First-principles data

compound; space group; case; expt.; theory; remark; result
Cu₂Si₂O₅; P1; -; -; r2SCAN+U+rVV10; -; share of the equilibrium shape on its main form of face 73 %
MnTaSb; I4/mmm; -; -; r2SCAN; -; "shear modulus 41 GPa; Young's modulus 107 GPa"
Mn₂ScN; P4/nmm; -; -; r2SCAN; -; formation energy -1.02 eV/atom
Ti₄NiS₈; F4̄3m; (1 0 0)-oriented surface, ISPIN = 1; -; r2SCAN; -; surface energy 0.43 J/m2
marcasite FeTe2; Pnnm; -; -; the study of doping limits (r2SCAN, against HSE06's band edges); -; "n-type doping limit below the conduction-band bottom 0.24 eV; p-type doping limit above the valence-band top -0.61 eV"
ScLaGe; I4/mmm; -; -; PBEsol; -; net magnetic moment 0.00 μB/atom
Ta2NiS6; Cc; anion: S; -; r2SCAN+rVV10; -; energy of hydrolysis to H2S -0.62 eV per H₂O
Al₃MgAg₃S₇; R3; -; -; r2SCAN; -; volume 21.6 Å³/atom
Sn₃SrSe₄; R3̄m; -; -; r2SCAN+rVV10; -; formation energy -0.90 eV/atom
Ni₄YSi; Cmmm; (1 1 0)-oriented surface; -; r2SCAN; on the YNi side of (110), with the saddle 0.44 eV below the gas; barrier to splitting gaseous N2 in r2SCAN 0.00 eV
Bi₂Ti₂LaNaO₂; P4/nmm; -; -; r2SCAN+rVV10; -; formation energy -1.83 eV/atom
RbInHfO4; Pm; -; -; r2SCAN; -; "density 6.07 g/cm³; energy above competing phases 62 meV/atom"
Bi₉Au₉Ba₈; P6₃mc; (202̄1)-oriented surface; -; r2SCAN; -; surface energy 0.54 J/m2
IrZr₂; I4/mcm; -; -; r2SCAN; -; net magnetic moment 0.00 μB/atom
RbKNa2Bi2Si2O7(CO3)2; P2; (001) surface, against: Si; -; band alignment (HSE06, as a correction to r2SCAN+rVV10); -; "barrier for electrons from silicon by HSE06 at the most stable face 4.19 eV; barrier for holes from silicon by HSE06 at the most stable face -0.42 eV; limiting barrier from silicon by HSE06 -0.42 eV"
SrBi4S7; Cm; -; -; r2SCAN+rVV10; -; "density 6.02 g/cm³; energy above competing phases 36 meV/atom; cohesive energy 3.57 eV/atom"
Li₂Cs₃SiSe₂; P4̄2m; (0 0 1)-oriented surface; -; DD-RSH-CAM, as a correction to r2SCAN+rVV10; -; "ionisation energy by DD-RSH-CAM 1.93 eV; electron affinity by DD-RSH-CAM -0.79 eV"
PbZnO2; P63mc; -; -; r2SCAN; -; bulk modulus 31 GPa
WSc₆N₈; Fm3̄m; -; -; r2SCAN; -; "density 5.29 g/cm³; energy above competing phases 38 meV/atom; cohesive energy 6.49 eV/atom"
InAuO₂; Cmcm; -; -; r2SCAN; -; "shear modulus 36 GPa; Young's modulus 100 GPa"
CdOHCl; P6₃mc; -; volume 14.87 Å³/atom (diffraction); HSE06+D3; -; volume 14.6 Å³/atom
GaClF₂; P4/ncc; -; -; r2SCAN, averaged at 300 K, over all directions; -; mean hole mass 1.92 mₑ
VHgO₃; P1̄; (0 1 1)-oriented surface; -; r2SCAN+rVV10; -; surface energy 0.41 J/m2
Ru₂LaP₂; I4/mmm; -; -; r2SCAN; -; volume 17.8 Å³/atom